Simulation summary

HSE06+D3 run on C7H8N4Te in P21 finished: calculated smallest direct gap = 2.467 eV
SG4 run on RbY2TlSe4 in P-6m2, +1% biaxial strain in the (11-20) plane finished: calculated smallest direct gap = 2.438 eV
PBEsol run on Sr2FeCuO4 in C2/m, at 4.5 GPa (remark: doubtful: the gap is so narrow that the bands may be crossed or inverted) finished: calculated smallest direct gap = 0.213 eV
r²SCAN run on CO₂ in P4₂/mnm finished: calculated smallest direct gap = 7.717 eV
HSE06 run on MgCd₃Zn₂S₆ in P3m1, (112̄0) plane strained biaxially by -1% finished: calculated smallest direct gap = 2.524 eV, hole mass (harmonic mean over directions) = 0.608 m_e, energy relative to the unstrained cell = 1.603 meV/atom, mean in-plane stress, positive in tension = -0.974 GPa
LDA run on LiH₃N₃C₃S₃Cl in R3m finished: calculated smallest direct gap = 1.716 eV
HSE06 run on BaPbHgO2Cl2 in Cm finished: calculated smallest direct gap = 4.239 eV, shear modulus (Hill average) = 13.26 GPa, Young's modulus (Hill average) = 34.82 GPa, Poisson's ratio (Hill average) = 0.313, longitudinal speed of sound in a polycrystal = 2.757 km/s, transverse speed of sound in a polycrystal = 1.438 km/s
PBEsol run on ScNaSnS₄ in Imma finished: calculated smallest direct gap = 0.445 eV
HSE06+D3(BJ) run on C₈H₁₈P₂O₄ in C2/m finished: calculated smallest direct gap = 5.531 eV
HSE06 run on Ag₄Zn₂SnSiO₈ in P1 finished: calculated smallest direct gap = 1.700 eV
r²SCAN run on In₄Ga₂P₅As in P3m1, +1.5% [11̄00] uniaxial strain finished: calculated smallest direct gap = 0.414 eV
HSE06 run on vacancy-ordered double perovskite Rb₂SeBr₆ finished: calculated smallest direct gap = 2.917 eV, hole mass (harmonic mean over directions) = 1.860 m_e, shear modulus (Hill average) = 5.64 GPa, Young's modulus (Hill average) = 14.30 GPa, elastic constant C11 = 16.01 GPa, elastic constant C12 = 7.30 GPa
B3LYP run on SrS3 in Aea2 finished: calculated smallest direct gap = 2.606 eV
DD-r²SCANH run on C4H5N3O2 in P1, +2% uniaxial strain along [010] finished: calculated smallest direct gap = 5.129 eV
TM run on In3VO7 in R3m, +2% biaxial strain in the (0001) plane finished: calculated smallest direct gap = 2.719 eV
PBEsol run on Th3P4-type Hf₃N₄, uniaxial ε_[111] = +2.4%, ε⊥ = 0 finished: calculated smallest direct gap = 0.976 eV; vs measured: unstrained Hf3N4 (I-43d): band gap 1.8 eV (at an unstated temperature, by x-ray absorption and emission)
GW (G0W0@r²SCAN) run on SnSb2Te4 in R-3m finished: calculated smallest direct gap = 0.426 eV
rev-vdW-DF2 run on C₆H₆N₂O₂Te in P1̄ finished: calculated smallest direct gap = 2.185 eV
evGW@r²SCAN run on RbBrCl2 in R-3m, -2% biaxial strain in the (0001) plane finished: calculated smallest direct gap = 6.472 eV
evGW0@r²SCAN run on Pb₄Se₃Te in P4mm finished: calculated smallest direct gap = 0.625 eV
HSE06+D3(BJ) run on HfPt₂Se₃Te₃ in P31m finished: calculated smallest direct gap = 0.990 eV
HSE06 run on Cd4OS3 in Pmn21, -1.5% uniaxial strain along [100] finished: calculated smallest direct gap = 1.744 eV, energy relative to the unstrained cell = 0.877 meV/atom, uniaxial stress, positive in tension = -0.803 GPa
PBEsol run on CaAg2S4 in I41/a (remark: doubtful: the gap is so narrow that the bands may be crossed or inverted) finished: calculated smallest direct gap = 0.035 eV
HSE06 run on CSe₂ in Pa3̄, 1.5 GPa finished: calculated smallest direct gap = 3.007 eV, hole mass (harmonic mean over directions) = 0.862 m_e
HSE06 run on AgCNSe in Pnnm, (010) plane strained biaxially by +2.4% finished: calculated smallest direct gap = 3.070 eV
PBEsol run on LiO2Cl in Cmcm finished: calculated smallest direct gap = 3.047 eV
HSE12s run on Na₃AuS₂ in R32, keeping the Ag₃AuS₂ lattice finished: calculated smallest direct gap = 4.096 eV, hole mass (harmonic mean over directions) = 1.257 m_e
DD-RSH-CAM run on CaMgGe2P4 in I-4 finished: calculated smallest direct gap = 1.665 eV
r²SCAN run on Tl₄WO₅ in I4 finished: calculated smallest direct gap = 2.576 eV
PBEsol run on YVNi₂Sn₂ in R3m finished: calculated smallest direct gap = 0.722 eV
DD-r²SCANH run on C₂H₃N in P2₁/c, 3 GPa finished: calculated smallest direct gap = 10.06 eV
PBEsol+D3(BJ) run on NaCaLuH₆ in P6̄, (112̄0) plane strained biaxially by +1.6% finished: calculated smallest direct gap = 3.426 eV